Computed values

Mn2F5 in #15 was studied in r2SCAN, where its volume equals 13.2 A^3/atom.
Within r²SCAN+U, CaNiF5 in #12 is found to have a volume of 15.7 A^3/atom.
Li2CaBeF6 in F222 was studied in r²SCAN0, where its volume equals 11.2 A^3/atom.
In experiments on UBi (Fm-3m), the volume is 32.22 Å³/atom (diffraction). Within PBE, UBi in Pm-3m is found to have a volume of 28.2 A^3/atom.
Sr(OH)2·2H2O in Cm was studied in r2SCAN, where its volume equals 9.3 A^3/atom.
Li2CuGe in #216 was studied in r2SCAN, where its volume equals 12.9 A^3/atom.
Within r2SCAN, YNi2Sn in #194 is found to have a volume of 17.6 A^3/atom.
Within r2SCAN, Al3BO6 in #4 is found to have a volume of 8.2 A^3/atom.
Measurements on Fe2BO4 (P21/c) find a volume of 9.83 Å³/atom (diffraction). Fe2BO4 in Fd-3m was studied in r²SCAN+U, where its volume equals 8.6 A^3/atom.
Experiment gives Na3SbS4 (P-421c) a volume of 23.39 Å³/atom (diffraction). Na3SbS4 in #50 was studied in r2SCAN, where its volume equals 26.0 A^3/atom.
Within PBE, LaAuTe in #189 is found to have a volume of 29.3 A^3/atom.
Within r²SCAN+U, Be2MoF6 in #38 is found to have a volume of 17.6 A^3/atom.
Within r2SCAN, CaMn4Fe3O12 in #204 is found to have a volume of 9.7 A^3/atom.
Within r2SCAN, Ba2Ca3AuSb3 in #185 is found to have a volume of 33.9 A^3/atom.
Rb2MgHfS4 in I-42m was studied in r²SCAN+rVV10, where its volume equals 26.6 A^3/atom.
MnBe2P2 in #122 was studied in r²SCAN+rVV10, where its volume equals 14.1 A^3/atom.
Sr3Cr2Re2O12 in R3m was studied in r2SCAN, where its volume equals 12.1 A^3/atom.
Within r²SCAN+rVV10, K4Mn2OsAs4 in #121 is found to have a volume of 25.4 A^3/atom.
Within r²SCAN+U+rVV10, TlNiCl3 in #221 is found to have a volume of 22.2 A^3/atom.
Within r2SCAN, LuFe3B2 in #191 is found to have a volume of 11.1 A^3/atom.
Within r2SCAN, LiNdO2 in #123 is found to have a volume of 12.2 A^3/atom.
GdCo2Si2 in I4/mmm was studied in r2SCAN, where its volume equals 14.6 A^3/atom.
Ni8B4H3 in P-42m was studied in r2SCAN, where its volume equals 7.3 A^3/atom.
Within r2SCAN, Li4CO4 in #63 is found to have a volume of 7.8 A^3/atom.
Within r2SCAN, K2Hf4O9 in #166 is found to have a volume of 15.1 A^3/atom.
half-Heusler HoPtSb was studied in PBE, where its volume equals 23.9 A^3/atom.
Within PBE, TbOs2SiB in #107 is found to have a volume of 15.2 A^3/atom.
LiScBeP2 in P3m1 was studied in r2SCAN, where its volume equals 15.3 A^3/atom.
As measured, BaTaS3 (P63/mmc) has a volume of 23.31 Å³/atom (diffraction). Within r2SCAN, BaTaS3 in #194 is found to have a volume of 23.7 A^3/atom.
HfMn3Rh4 in #123 was studied in r2SCAN, where its volume equals 14.8 A^3/atom.
ErIr2Si in #62 was studied in PBE, where its volume equals 16.7 A^3/atom.
Experimentally, AgInTe2 (I-42d) has a volume of 33.02 Å³/atom (diffraction). AgInTe2 in #166 was studied in r2SCAN, where its volume equals 27.2 A^3/atom.